DFT results

SCAN+rVV10 run on Na6OSI2 (space group Fm-3m) finished: V/N = 23.6 Å³/atom
hybrid DFT (HSE06) run on Zn3S2Te (space group I-4m2), (001) in-plane biaxial strain of +2.4% finished: calculated minimum direct energy gap = 2.191 eV, E_strained − E_unstrained = 6.016 meV/atom, ⟨σ_∥⟩ (tension positive) = 1.825 GPa
DFT (r2SCAN) run on Cu3Rh2 (space group I4/mmm), P = 8 GPa finished: lowest zone-centre optic mode frequency (negative when imaginary) = 106.4 cm^-1
hybrid DFT (HSE06) run on ZnLaGe (space group P6/mmm) finished: calculated bandgap = 0.00 eV
DFT (r2SCAN) run on Mg4TeO7 (space group R3) (remark: doubtful) finished: hole eff. mass (directional harmonic avg.) = 2.674 m₀
hybrid DFT (HSE06) run on Cu2Rh (space group I4/mmm) finished: E_f = 0.08 eV/atom
DFT (r2SCAN) run on Al3B2As5 (space group R3m), (10-10) in-plane biaxial strain of +2.4% finished: lowest zone-centre optic mode frequency (negative when imaginary) = 58.07 cm^-1
mBEEF run on ScGe2 (space group Cmcm), (001) in-plane biaxial strain of +2% finished: calculated bandgap = 0.00 eV [expt.: unstrained ScGe2 (Cmcm): band gap 0 eV (a metal, no gap)]
DFT (PBEsol) run on Na8Se3O (space group Pm-3m) finished: electron band mass = 0.24 m₀
DFT (LDA) run on Zn2GeO4 (space group Imma) finished: E_f = -1.77 eV/atom
rev-vdW-DF2 run on AuTi2 (space group I4/mcm) finished: calculated bandgap = 0.00 eV
DFT (PBEsol) run on Zn2Cd3S4Te (space group R3m) finished: E_f = -0.61 eV/atom
N12 run on Cu2ZnSnS4 (space group I-42m), +2.25% uniaxial strain along [100] finished: V/N = 19.6 Å³/atom [expt.: unstrained Cu2ZnSnS4 (I-4): volume 20.02 Å³/atom (293 K, diffraction)]
BEEF-vdW run on BeZnGe2N4 (space group I-4), at 3 GPa finished: V/N = 10.4 Å³/atom
PBE0-1/3 run on ThLiNSe (space group R-3m) finished: V/N = 18.9 Å³/atom
hybrid DFT (HSE06) run on Zr2HfN2 (space group Immm) finished: lowest zone-centre optic mode frequency (negative when imaginary) = 125.5 cm^-1